{"compound": "NpCdSn2", "space_group": "P4/mmm, No. 123", "method": "DFT (r2SCAN)", "average volume per atom [A^3/atom]": 25.1}
{"compound": "Cu4HfTe4", "space_group": "P-43m", "method": "hybrid DFT (HSE06)", "theoretical band-gap energy [eV]": 2.14}
{"compound": "InGaS3", "space_group": "Cmc21", "system": "species: H2O", "method": "r2SCAN+rVV10", "energy liberated on incorporation of H2O [eV per molecule]": 0.71, "H2O mass uptake (step 1) [%]": 0.0}
{"compound": "K2H2TeO5", "space_group": "P-1, No. 2", "method": "DD-r2SCANH with spin-orbit coupling", "DD-r2SCANH minimum direct gap minus fundamental gap [eV]": 0.12}
{"compound": "SiC", "space_group": "Pnnm", "expt.": "SiC (3C, F-43m): formation enthalpy = -62.7 kJ/mol (298 K)", "method": "DFT (r2SCAN)", "formation energy from the elements [eV/atom]": -0.26}
{"compound": "Fe2PdCuSb2", "space_group": "P4mm", "method": "DFT (r2SCAN)", "magnetic moment per atom [μB per atom]": 0.92}
{"compound": "ThNi", "space_group": "Cmcm, No. 63", "method": "DFT (PBE)", "theoretical band-gap energy [eV]": 0.00}
{"compound": "CeNiSn", "space_group": "Pnma, No. 62", "method": "the Hubbard-I limit (on PBEsol, with multiplets scaled to measurement)", "f-ion valence in the Hubbard-I approximation": 3, "Hubbard-I excitation energy for fⁿ → fⁿ⁺¹ + valence-band hole [eV]": 3.8}
{"compound": "Li2PbF6", "space_group": "P-31m, No. 162", "method": "hybrid DFT (HSE06)", "theoretical direct band gap [eV]": 5.42}
{"compound": "SnGeO3", "space_group": "P-31c", "method": "HSE06+D3", "theoretical direct band gap [eV]": 3.84, "mass density [g/cm³]": 5.60, "decomposition energy (negative if stable) [meV per atom]": 20}
{"compound": "La2ThBi3", "space_group": "Immm", "method": "r2SCAN+rVV10", "formation energy from the elements [eV/atom]": -1.14}
{"compound": "magnesium-doped CuAlO2 with a dopant concentration of 10^20.58 cm⁻³, annealed at 550 °C after growth at 1100 °C, an anion share of 0.6, a copper share of 1 and a hydrogen partial pressure of 10^−0.5 bar", "method": "r2SCAN", "remark": "hydrogen from H2 or its compound with the anion, whichever gives it the lower chemical potential", "base-10 logarithm of the hole concentration per cm³": 19.41, "log10 of the compensating charge density in e/cm³": 13.76, "supersaturation expressed as a chemical potential difference [eV]": -0.722}
{"compound": "orthorhombic perovskite KCdF3", "method": "GW (G0W0 from r2SCAN)", "theoretical band-gap energy [eV]": 7.21}
{"compound": "KBaPt", "space_group": "Cmcm, No. 63", "method": "DFT (PBE)", "formation energy from the elements [eV/atom]": -0.43}
{"compound": "LaAuSb", "space_group": "P6_3/mmc, No. 194", "expt.": "volume = 26.13 Å³/atom (295 K, diffraction)", "method": "r2SCAN+rVV10", "average volume per atom [A^3/atom]": 26.6}
{"compound": "BaTh2Si6", "space_group": "P6/mmm, No. 191", "method": "r2SCAN+rVV10", "bulk modulus [GPa]": 86, "modulus of rigidity (G) [GPa]": 22, "Young modulus [GPa]": 61}
{"compound": "ScInF6", "space_group": "R-3", "system": "(01-12) surface, against: GaAs", "method": "band alignment (HSE06, as a correction to r2SCAN+rVV10)", "HSE06 conduction band offset relative to GaAs [eV]": -0.13, "valence-band discontinuity ΔEv seen by holes from GaAs (HSE06 hybrid functional) [eV]": 7.03, "HSE06 limiting barrier height for carriers from GaAs [eV]": -0.13}
{"compound": "Zr2Sn2C", "space_group": "P63/mmc", "method": "DFT (r2SCAN)", "formation energy from the elements [eV/atom]": -0.65}
{"compound": "AcInGe", "space_group": "P3m1, No. 156", "method": "DFT (r2SCAN)", "mass density [g/cm³]": 7.76, "cohesive energy Ec [eV/atom]": 3.97, "Fermi-level density of states [per eV per atom]": 0.154}
{"compound": "Tl2AlBO4", "space_group": "R3, No. 146", "method": "hybrid DFT (HSE06)", "average volume per atom [A^3/atom]": 12.9}
{"compound": "LaRh2B2", "space_group": "Fddd, No. 70", "method": "DFT (r2SCAN)", "average volume per atom [A^3/atom]": 15.1}
{"compound": "CaAcSi2", "space_group": "Pmmn, No. 59", "method": "DFT (r2SCAN)", "formation energy from the elements [eV/atom]": -0.61}
{"compound": "PbZrSi2O8", "space_group": "P2/c, No. 13", "method": "r2SCAN+rVV10", "formation energy from the elements [eV/atom]": -2.71}
{"compound": "ScNiP", "space_group": "P-6m2", "method": "DFT (r2SCAN)", "formation energy from the elements [eV/atom]": -1.26}
{"compound": "sulvanite Cu3NbTe4", "space_group": "P-43m, No. 215", "method": "r2SCAN+rVV10", "mass density [g/cm³]": 6.40, "decomposition energy (negative if stable) [meV per atom]": -77, "cohesive energy Ec [eV/atom]": 3.98}
{"compound": "ordered Mg0.5Zn0.5Se", "space_group": "Pna2_1, No. 33", "method": "r2SCAN+rVV10", "average volume per atom [A^3/atom]": 24.2}
{"compound": "KPbBiF6", "space_group": "P-6, No. 174", "method": "PET-MAD corrected by r2SCAN, by classical dynamics", "Ea for F diffusion (perfect lattice, DFT-corrected MLIP-MD) [eV]": 2.85, "log₁₀ of the MD-simulated 800 K F self-diffusivity D* (defect-free lattice, DFT-corrected machine-learning potential, may be an upper limit) [cm²/s]": -7.16, "log₁₀ of the 800 K F ionic conductivity σ (defect-free lattice, may be an upper limit) [log₁₀ of S/cm]": -2.20}
{"compound": "LiAg2PO4", "space_group": "I-4, No. 82", "method": "DFT (r2SCAN)", "magnetic moment per atom [μB per atom]": 0.00}
{"compound": "pyrite-type SnO2", "expt.": "SnO2 (P42/mnm): band gap = 3.6 eV (0 K)", "method": "DFT (r2SCAN)", "theoretical band-gap energy [eV]": 1.59}
{"compound": "GaSb, doped with 10^20.23 cm⁻³ Be, grown at 700 °C with anion share 1", "method": "r2SCAN", "base-10 logarithm of the hole concentration per cm³": 20.23, "acceptor ionisation energy [eV]": 0.00997, "log10 of the compensating charge density in e/cm³": 16.62, "supersaturation expressed as a chemical potential difference [eV]": -0.305}
{"compound": "Li5ScO4", "space_group": "P2/m, No. 10", "method": "DFT (r2SCAN)", "magnetic moment per atom [μB per atom]": 0.00}
{"compound": "Ir3P2", "space_group": "P-4m2, No. 115", "system": "(1 1 1) surface plane", "method": "DFT (r2SCAN)", "E_surf [J/m2]": 1.39}